{"compound": "NaCaCoH6", "space_group": "F-43m", "system": "(110) surface, 4.9 Å film", "method": "HSE06", "computed band gap [eV]": 4.82}
{"compound": "Ti2W2CN", "space_group": "I-4m2", "system": "(100) slab, 4.2 Å film", "method": "optPBE-vdW", "computed band gap [eV]": 0.00}
{"compound": "Sr2YTaO6", "space_group": "I4/m", "method": "HSE06", "computed band gap [eV]": 5.42, "measured": "Sr2YTaO6 (P21/c): band gap 4.7 eV (powder, diffuse reflectance)"}
{"compound": "YScAgCu", "space_group": "F-43m", "method": "r2SCAN", "computed band gap [eV]": 0.00}
{"compound": "rock salt CrN", "system": "(001) slab, 6.1 Å film", "method": "LDA", "remark": "not the ground state", "computed band gap [eV]": 0.00}
{"compound": "Sc4Li3AgSe8", "space_group": "I-4", "method": "HSE06", "computed band gap [eV]": 1.58}
{"compound": "InAlAsSb", "space_group": "P3m1", "method": "HLE16", "computed band gap [eV]": 0.00}
{"compound": "MoSi2-type Au2Al", "space_group": "I4/mmm", "system": "(100) surface, 8.3 Å film", "method": "HISS", "computed band gap [eV]": 0.00, "measured": "bulk Au2Al (phase not stated): band gap 0 eV (metallic, no gap)"}
{"compound": "CrTiZrN3", "space_group": "I4mm", "system": "(110) slab, 8.7 Å film", "method": "LDA", "computed band gap [eV]": 0.00}
{"compound": "NbV5", "space_group": "P-3m1", "system": "(10-10) slab, 14.8 Å film", "method": "SOGGA", "computed band gap [eV]": 0.00}
{"compound": "RbCaVI5Cl", "space_group": "P1", "method": "HSE06", "computed band gap [eV]": 2.06}
{"compound": "KIrF6", "space_group": "R-3m", "system": "(11-20) surface, 15.2 Å film", "method": "r2SCAN+rVV10", "computed band gap [eV]": 0.15}
{"compound": "Y3Pt2Ni", "space_group": "P4/mmm", "system": "(110) surface, 12.1 Å film", "method": "HSE06", "computed band gap [eV]": 0.00}
{"compound": "ordered ZrSe0.5Te1.5", "space_group": "Pm", "system": "2D form, 2 layers", "method": "r2SCAN", "computed band gap [eV]": 0.00}
{"compound": "Fe4ZnGa", "space_group": "C2/m", "system": "(100) surface, 14.0 Å film", "method": "HISS", "computed band gap [eV]": 0.00}
{"compound": "AsSb5", "space_group": "Cm", "method": "r2SCAN+D4", "computed band gap [eV]": 0.00}
{"compound": "Sc6MnGa5", "space_group": "Immm", "system": "(001) slab, 20.8 Å film", "method": "r2SCAN", "computed band gap [eV]": 0.00}
{"compound": "MgBeSn2As4", "space_group": "I-4", "method": "GW (G₀W₀@r2SCAN)", "computed band gap [eV]": 1.37}
{"compound": "HfVSe3Te", "space_group": "Cm", "method": "HSE06+D3(BJ)", "computed band gap [eV]": 0.00}
{"compound": "DyNi2Ge2", "space_group": "I4/mmm", "method": "PBEsol+SOC", "computed band gap [eV]": 0.00}
{"compound": "Mg2CdSe2Te", "space_group": "Cmc21", "method": "HSE06", "computed band gap [eV]": 2.78}
{"compound": "Li2SrSnSe4", "space_group": "I-42m", "system": "(100) slab, 10.5 Å film", "method": "HISS+SOC", "computed band gap [eV]": 3.22}
{"compound": "Cd4ZnS4Se", "space_group": "Imm2", "system": "(010) surface, 4.1 Å film", "method": "HSE06", "computed band gap [eV]": 2.93}
{"compound": "SrPdMnGe2", "space_group": "I-4m2", "system": "(100) slab, 8.5 Å film", "method": "HISS", "computed band gap [eV]": 0.00}
{"compound": "vacancy-ordered double perovskite Cs2ZrCl6", "method": "r2SCAN", "computed band gap [eV]": 4.10, "measured": "Cs2ZrCl6 (Fm-3m): optical gap 4.77 eV (nanostructure, UV-visible absorption onset)"}
{"compound": "In5PAs4", "space_group": "Imm2", "method": "HSE06", "computed band gap [eV]": 0.58}
{"compound": "PbSnSTe", "space_group": "C2/m", "method": "PBEsol", "computed band gap [eV]": 0.00}
{"compound": "WV3Se8", "space_group": "Cm", "system": "sheet, 1 layer", "method": "r2SCAN+D3(BJ)", "computed band gap [eV]": 0.00}
{"compound": "Ga2SnI6", "space_group": "R3", "system": "sheet, 1 layer", "method": "GLLB-SC", "computed band gap [eV]": 3.54}
{"compound": "Al2PAs", "space_group": "I-42d", "system": "(110) surface, 9.8 Å film", "method": "HLE16", "computed band gap [eV]": 1.78}
{"compound": "Li2BaCaP2", "space_group": "P-3m1", "method": "HSE06", "computed band gap [eV]": 1.37}
{"compound": "Sn3S4Se2", "space_group": "C2/m", "system": "sheet, 2 layers", "method": "r2SCAN+D3(BJ)", "computed band gap [eV]": 1.25}